{"compound": "C10H18", "space_group": "P2_1/c", "system": "at 0.5 GPa", "lab value": "C10H18 (P21/c) at ambient pressure: volume 8.67 Å³/atom (150 K, diffraction)", "method": "r2SCAN+D3(BJ)", "volume per atom [Å^3/atom]": 7.0}
{"compound": "magnesium lead mercury telluride (Mg2PbHg4Te7)", "space_group": "R3m", "method": "hybrid DFT (HSE06)", "volume per atom [Å^3/atom]": 36.4}
{"compound": "CBrN", "space_group": "P4/nmm", "system": "at 1 GPa", "method": "HSE06+D3", "volume per atom [Å^3/atom]": 21.8}
{"compound": "TeSe3O", "space_group": "P1", "method": "PET-OMAD-S (machine-learned potential)", "volume per atom [Å^3/atom]": 24.1}
{"compound": "barium indium oxide (Ba3In2O6)", "space_group": "I4/mmm", "system": "+1.5% uniaxial strain along [100]", "lab value": "unstrained Ba3In2O6 (I4/mmm): volume 17.33 Å³/atom (diffraction)", "method": "DFT-PBEsol", "volume per atom [Å^3/atom]": 17.1}
{"compound": "Ta-W-Pd compound Ta6WPd", "space_group": "I4/mmm", "method": "mBEEF", "volume per atom [Å^3/atom]": 16.7}
{"compound": "Ba2Sc2O5", "space_group": "P4/mmm", "system": "at 9 GPa", "method": "PET-OMat-S (machine-learned potential)", "volume per atom [Å^3/atom]": 15.0}
{"compound": "Cu4Ge2Se3S3", "space_group": "Pm", "method": "PET-OMAD-S (machine-learned potential)", "volume per atom [Å^3/atom]": 20.5}
{"compound": "francium hafnium chloride (Fr2HfCl6)", "space_group": "P-3m1", "method": "DFT (r2SCAN)", "volume per atom [Å^3/atom]": 32.2}
{"compound": "Na2MnTeO6", "space_group": "R3", "system": "spins alternating (10-10) planes", "method": "DFT-PBEsol", "volume per atom [Å^3/atom]": 12.0}
{"compound": "Pd-Au-Cu-Sn compound Pd4AuCuSn4", "space_group": "Pm", "system": "+1.2% uniaxial strain along [010]", "method": "DFT-PBEsol", "volume per atom [Å^3/atom]": 18.6}
{"compound": "MoPd4Ag", "space_group": "Pmmm", "system": "+1.2% biaxial strain in the (010) plane", "method": "PET-OMAD-S (machine-learned potential)", "volume per atom [Å^3/atom]": 15.0}
{"compound": "chalcopyrite ZnSnP2", "system": "+3% biaxial strain in the (110) plane", "method": "hybrid DFT (HSE06)", "volume per atom [Å^3/atom]": 23.8}
{"compound": "Y4ZnPdAu2Al8", "space_group": "Cm", "system": "-3% uniaxial strain along [001]", "method": "DFT (r2SCAN)", "volume per atom [Å^3/atom]": 18.8}
{"compound": "zirconium nickel germanide (ZrNi2Ge)", "space_group": "P6_3/mmc", "system": "+1.6% biaxial strain in the (0001) plane", "method": "DFT-PBEsol", "volume per atom [Å^3/atom]": 14.3}
{"compound": "Be3ZnTe3S", "space_group": "Ima2", "method": "PET-OMAD-S+D3(BJ) (machine-learned potential)", "volume per atom [Å^3/atom]": 20.6}
{"compound": "Cu2ZnSnSeTe3", "space_group": "Ama2", "method": "DFT-PBEsol", "volume per atom [Å^3/atom]": 26.7}
{"compound": "Co-Ga-Sn compound Co4Ga3Sn", "space_group": "P4/mmm", "method": "PET-OMAD-S (machine-learned potential)", "volume per atom [Å^3/atom]": 12.3}
{"compound": "barium tin oxide (BaSn3O4)", "space_group": "P-62c", "method": "DFT (r2SCAN)", "volume per atom [Å^3/atom]": 19.5}
{"compound": "Hf-Ga compound Hf2Ga3", "space_group": "Cmcm", "system": "-0.75% uniaxial strain along [010]", "lab value": "unstrained Hf2Ga3 (Fdd2): volume 17.53 Å³/atom (diffraction)", "method": "DFT-PBEsol", "volume per atom [Å^3/atom]": 17.4}
{"compound": "L12 FePd3", "space_group": "Pm-3m", "system": "-0.8% uniaxial strain along [110]", "method": "DFT-PBEsol", "volume per atom [Å^3/atom]": 14.0}
{"compound": "lithium bismuth antimonide (Li9BiSb2)", "space_group": "Immm", "system": "-0.75% biaxial strain in the (001) plane", "method": "DFT (r2SCAN)", "volume per atom [Å^3/atom]": 17.7}
{"compound": "Pt-Cu-Sn compound Pt4Cu3Sn", "space_group": "I4/mmm", "method": "MACE-MPA-0 (machine-learned potential)", "volume per atom [Å^3/atom]": 14.8}
{"compound": "tungsten chromium boride (W3CrB4)", "space_group": "Imm2", "system": "+1.5% uniaxial strain along [100]", "method": "DFT (r2SCAN)", "volume per atom [Å^3/atom]": 10.0}